Computed values

Compound  Symmetry  Case  Method  Remark  Result  observed
Ca2HgNBi  P4/mmm  -  TM  -  density of states within about 0.2 eV of the Fermi level 0.289 states/eV per atom  -
orthorhombic NaLi2Zr3Rh3Sn3  No. 44  under 12 GPa  DFT-PBEsol  without LO-TO splitting  highest zone-center phonon 433 cm-1  -
ZrGa2In  P4/mmm  -  DFT-HSE06  -  lowest optical phonon at the zone centre (negative if imaginary) 116.2 cm⁻¹  -
trigonal SrMn2As2  No. 164  -  DFT (LDA)  not the ground state  calculated band gap 0.0 eV  -
tetragonal MgZnBe2Se4  No. 82  -  DFT (LDA)  -  mean electronic relative permittivity 6.153; long-wavelength refractive index (mean over directions) 2.481; birefringence (extraordinary less ordinary index) -0.038  -
trigonal CrHfAs2  No. 164  biaxial ε∥ = -2%, (0001) plane  r2SCAN+SOC  -  calculated band gap 0.0 eV  -
Cd4HgSSe4  R3m  -0.8% biaxial strain in the (0001) plane  DFT-r2SCAN  without LO-TO splitting  highest zone-center phonon 275 cm-1  -
monoclinic KLa2NbO6  No. 12  biaxial ε∥ = +2%, (001) plane  PET-MAD-S 1.6 (machine-learned potential)  -  volume 16 Å³/atom  -
ZnMoO4  P2/c  -1.5% biaxial strain in the (100) plane  DFT-r2SCAN  -  lowest optical phonon at the zone centre (negative if imaginary) 97.75 cm⁻¹  -
trigonal Ga2PAs  No. 156  shear strain of +2.25% between the [11-20] and [1-100] directions  PBE0-1/3  -  calculated band gap 2.7 eV  unstrained Ga2PAs (alloy, F-43m): band gap 2.0 eV (300 K)
monoclinic Cd4Br5Cl3  No. 6  -  rVV10  -  volume 28 Å³/atom  -
tetragonal lanthanum tantalate (LaTaO4)  No. 88  biaxial ε∥ = +2.4%, (001) plane  SCAN+rVV10  -  volume 14 Å³/atom  unstrained LaTaO4 (Cmc21): volume 13.70 Å³/atom (diffraction)